DFT results

SOGGA predicts that Sn2Sc2Se5 (P-3m1) has a theoretical band gap of 0.00 eV.
r2SCAN+D3(BJ)-ATM gives BiTaS4 (I41/a) a mean electron effective mass of 0.50 electron masses.
PET-OMat-S (machine-learned potential) gives BeCd3Te4 (Amm2, orthorhombic) a formation energy of -0.39 eV per atom.
DFT-r2SCAN gives BaSrSn (P4/nmm, tetragonal) a volume of 42.7 Å³ per atom.
DFT (LDA) predicts that SnTe2 (P63/mmc, hexagonal) has a volume of 29.8 Å³ per atom.
DFT-HSE06 gives BaSrCrTaO6 (F-43m, cubic) (under an applied pressure of 6 GPa) (remark: not the ground state) a lattice constant a of 7.881 Å, a density of 7.516 g/cm³, a mean distance to the nearest neighbour of 2.132 Å, a shortest distance from O to its first shell of neighbours of 1.968 Å, a longest distance from O to its first shell of neighbours of 1.972 Å and a change in volume of -3.061 %.
GW (G0W0@HSE06) predicts that cubic ZnS (+1% (110) biaxial strain) has a theoretical band gap of 3.77 eV. As measured, unstrained ZnS (sphalerite, F-43m) has a band gap of 3.54 eV (298 K).
DFT-HSE06 predicts that Pt2CuAl3 (P-3m1, trigonal) has a volume of 14.0 Å³ per atom.
rev-vdW-DF2 gives Pb4PtS4Se (R-3m, rhombohedral) (remark: without LO-TO splitting) a highest zone-center phonon frequency of 247 cm⁻¹.
DFT-HSE06 predicts that Hg2Zn3SSe4 (R3m, rhombohedral) (lattice fixed to that of Cd2Zn3SSe4) has a theoretical smallest direct gap of 0.974 eV.
LDA+SOC predicts that Na4ZnAs2 (R-3m) has a theoretical band gap of 0.34 eV.
DFT (LDA) predicts that SrS2 (Immm, orthorhombic) (lattice fixed to that of BaS2) (remark: without LO-TO splitting) has a highest zone-center phonon frequency of 436 cm⁻¹. Experimentally, SrS2 (C2/c) has a highest zone-centre phonon of 474 cm⁻¹ (nanostructure, Raman).